Simulation summary

SbNbSe2Te2 (P-6m2) by PW91 (remark: doubtful: it includes the strain energy of another functional's geometry) => heat of formation -0.30 eV per atom
gamma-CuTi (P4/nmm) by PBEsol => ρ_0λ within the basal plane 9.457 10⁻¹⁶ Ω m², product of resistivity and electron mean free path along the c direction 13.53 10⁻¹⁶ Ω m²
Zn3S2Te (P3m1), ε_biax = +2% in the (0001) plane, all other strains zero by PET-OMAD-S (machine-learned potential) => strain energy 7.883 meV atom⁻¹, avg. in-plane stress (+ = tension) 2.741 GPa
SrGa2Se4 (strontium gallium selenide) (Cccm), (010) in-plane biaxial strain of +1.2% by r2SCAN => conduction-band effective mass 0.39 m_0
PbSnSi2O8 (Imm2) by MACE-MPA-0+D3(BJ) (machine-learned potential) (remark: without LO-TO splitting) => highest optical phonon frequency at Γ 814 cm-1
rutile-type NiF2 by PET-OMat-S (machine-learned potential) => lowest zone-center optical phonon frequency (negative if imaginary) 89.71 cm-1
ordered GaP0.5As0.5 (P3m1), pressure: 1.5 GPa by PBE => atomic volume 22.1 Å³ per atom
InTe (indium telluride), 2D form by PBEsol => computed minimum direct energy gap 1.696 eV
Bi2O3 (bismuth oxide) (Fd-3m) by rev-vdW-DF2 => atomic volume 17.8 Å³ per atom; vs measured: Bi2O3 (P-421c): volume 16.88 Å³/atom (diffraction)
ZrHfO4 (P-4m2), at 3 GPa by PBE => computed minimum direct energy gap 4.355 eV
BaSr2Zr3O9 (barium strontium zirconium oxide) (P4/mmm), keeping the BaSr2Ti3O9 lattice by PBEsol => average nearest-neighbor distance ⟨d_NN⟩ 2.117 Å, ⟨d⟩ from the Zr site to its 6 NNs 1.963 Å
GaBSb2 (C2/m) by PBE (remark: without LO-TO splitting) => highest optical phonon frequency at Γ 265 cm-1
VTaO4 (P-4m2) by PBE => largest atomic spin magnetic moment 1.518 μ_B
AlYPAs (R3m) by GW (G0W0@PBE) => computed minimum direct energy gap 2.415 eV
AsMn2SbO6 (R3m) by PBE => atomic volume 13.2 Å³ per atom
In3P2As (C222_1) by HSE06 (remark: doubtful: it includes the strain energy of another functional's geometry) => energy relative to the I-4m2 ordering -1.445 meV atom⁻¹
Co5SbO12 (C2/m) by PBE+D3(BJ) => cell length a 4.988 Å, lattice constant b 8.639 Å, unit-cell parameter c 8.996 Å, density 5.304 g cm⁻³, average nearest-neighbor distance ⟨d_NN⟩ 1.897 Å, conventional unit-cell parameter β 100.7 deg
SnPbGe2 (tin lead germanide) (P-4m2) by RPBE (remark: doubtful) => density of states within about 0.2 eV of the Fermi energy 0.131 states/eV per atom
Ga3PAs2 (P63mc), +0.8% biaxial strain in the (10-10) plane by PBE => harmonic average of the effective mass of holes over crystal directions 0.077 m_0, strain energy 1.337 meV atom⁻¹, avg. in-plane stress (+ = tension) 1.158 GPa
Rb4TiPtBr12 (P-3m1), +0.8% biaxial strain in the (0001) plane by PBEsol => computed minimum direct energy gap 1.350 eV
Ag3Au intermetallic (Pm-3m), keeping the Ag3In lattice by PBE => lowest zone-center optical phonon frequency (negative if imaginary) 76.70 cm-1
BaAl4 intermetallic (I4/mmm) by MS2 => density of states within about 0.2 eV of the Fermi energy 0.237 states/eV per atom
full-Heusler AlFe2Nb, (001) in-plane biaxial strain of -1.5% by PET-OMat-S (machine-learned potential) (remark: without LO-TO splitting) => highest optical phonon frequency at Γ 352 cm-1
TiSnSe4 (titanium tin selenide), 2D form, biaxially strained in plane by -0.75% by PBEsol => density of states within about 0.2 eV of the Fermi energy 0.200 states/eV per atom, strain energy 1.163 meV atom⁻¹, mean in-plane 2D stress (positive = tensile) -0.603 N/m